Pb3CdSn2Se6 (Cmmm, No. 65)
functional: DFT (LDA)
remark: doubtful: it includes the strain energy of another functional's geometry
heat of formation: -0.45 eV per atom

Ni4GeSi3 (Pm, No. 6)
functional: SCAN
remark: doubtful: it includes the strain energy of another functional's geometry
heat of formation: -0.47 eV per atom

Sb2Se2Te (R3m, No. 160), -1.5% biaxial strain in the (0001) plane
functional: PBE0
calculated electronic band gap: 0.82 eV

MnPS3, sheet, on the lattice of MnPSe3
functional: DFT (PBEsol)
mean distance to the closest neighbouring atom: 2.173 angstrom
z_max − z_min of the atomic positions: 3.125 angstrom
average distance from the S site to its first coordination shell: 2.059 angstrom

TiSn2Se6 (C2/m, No. 12), -1.5% uniaxial strain along [010]
functional: r2SCAN+rVV10
near-Fermi-level density of states (DOS, window half-width ≈ 0.2 eV): 0.129 states/eV per atom
strain-induced change in total energy: 1.976 meV atom⁻¹
σ (uniaxial, tension positive): -1.560 GPa

GeSi2 (I-4m2), +1% uniaxial strain along [001]
functional: GW (G0W0 from PBE)
calculated direct gap Eg,dir: 1.164 eV

V2Se3Te (Pmn21, No. 31)
functional: DFT (LDA)
magnetization M: 0.26 Bohr magnetons per atom

Sn2GeSi (P-4m2)
functional: r2SCAN+rVV10
remark: without LO-TO splitting
maximum zone-center phonon frequency (no LO-TO splitting): 347 1/cm

tetragonal Ruddlesden-Popper Sr3Hf2O7 (I4/mmm, No. 139)
functional: revPBE
heat of formation: -3.23 eV per atom

wurtzite SiGe (P63mc, No. 186)
functional: DFT (r2SCAN)
volume: 21.4 Å3/atom

CdZnS2 (R3m, No. 160)
functional: DFT (PBEsol)
volume: 21.8 Å3/atom

Pb2CuO3 (Immm, No. 71)
functional: DFT (PBEsol)
near-Fermi-level density of states (DOS, window half-width ≈ 0.2 eV): 0.150 states/eV per atom

ZnSnO3 (C2/m, No. 12)
functional: DFT (PBEsol)
average distance from the Zn site to its 4 nearest neighbors: 1.955 angstrom

TaWS4, sheet
functional: DFT (LDA)
E_vac − EF: 6.08 eV

Ba2SnTiO6 (Fm-3m), +1% biaxial strain in the (001) plane
functional: rigid-ion Morse (force field)
strain-induced change in total energy: 1.958 meV atom⁻¹
half-trace of the in-plane stress tensor (compression negative): 2.302 GPa

rhombohedral Bi2Se3 (R-3m, No. 166)
functional: RPBE
calculated direct gap Eg,dir: 0.202 eV
expt.: band gap 0.3 eV (298 K)

wurtzite CdS (P63mc), +2% biaxial strain in the (0001) plane
functional: DFT (PBE)
strain-induced change in total energy: 5.706 meV atom⁻¹
half-trace of the in-plane stress tensor (compression negative): 1.759 GPa

Sc2Ge2Te5 (P-3m1, No. 164)
functional: rVV10
lattice parameter a: 4.235 angstrom
unit cell dimension c: 17.25 angstrom
volumetric mass density: 5.414 g/cc
mean distance to the closest neighbouring atom: 2.957 angstrom

Hf8O13 (R-3, No. 148), -0.8% biaxial strain in the (10-10) plane
functional: DFT (PBEsol)
remark: doubtful
electron band mass: 0.62 m_e

Cs2SnPbCl3Br3 (Pm, No. 6), at 3 GPa
functional: DFT (LDA)
hole effective mass (harmonic mean over directions): 0.199 m_e

CdSnP2 (P-4m2), at 2 GPa
functional: MACE-MPA-0 (machine-learned potential)
volume: 25.6 Å3/atom

TaNbVC2 (R3m, No. 160)
functional: DFT (LDA)
remark: doubtful: it includes the strain energy of another functional's geometry
heat of formation: -0.57 eV per atom

BaSrBi (Imm2), -2.4% biaxial strain in the (100) plane
functional: DFT (PBE)
strain-induced change in total energy: 10.53 meV atom⁻¹
half-trace of the in-plane stress tensor (compression negative): -1.590 GPa

NaCl-type CsI, +1% biaxial strain in the (111) plane
functional: DFT (PBE)
strain-induced change in total energy: 0.406 meV atom⁻¹
half-trace of the in-plane stress tensor (compression negative): 0.106 GPa

Zn2VAsO7 (C2/m, No. 12), C2/m order with 100% unlike pairs
functional: PBE+U
remark: doubtful
hole effective mass (harmonic mean over directions): 2.061 m_e

Sr8Sb4OH2 (I4/mmm, No. 139)
functional: DFT (PBEsol)
hole effective mass (harmonic mean over directions): 0.430 m_e

RuGe (P213, No. 198), on the lattice of RuSi
functional: DFT (PBE)
G_Hill: 113.6 GPa
Young's modulus (Voigt–Reuss–Hill average): 300.8 GPa
c11: 398.0 GPa
c12: 226.9 GPa
c44: 137.4 GPa

H2SeO4 (P212121, No. 19), +0.5% uniaxial strain along [010]
functional: rev-vdW-DF2
electron band mass: 0.64 m_e

YIn2N3 (Immm, No. 71), on the lattice of YSc2N3
functional: MACE-MPA-0 (machine-learned potential)
bulk modulus K: 220 GPa

PbTiO3 (R3m, No. 160)
functional: GW (G0W0 from PBE)
calculated electronic band gap: 3.95 eV

ScNbO4 (Cmmm, No. 65)
functional: SevenNet-l3i5 (machine-learned potential)
volume: 12.3 Å3/atom

PdBi (P63/mmc, No. 194)
functional: DFT (PBE)
volume: 23.2 Å3/atom
expt.: volume 22.04 Å³/atom (diffraction)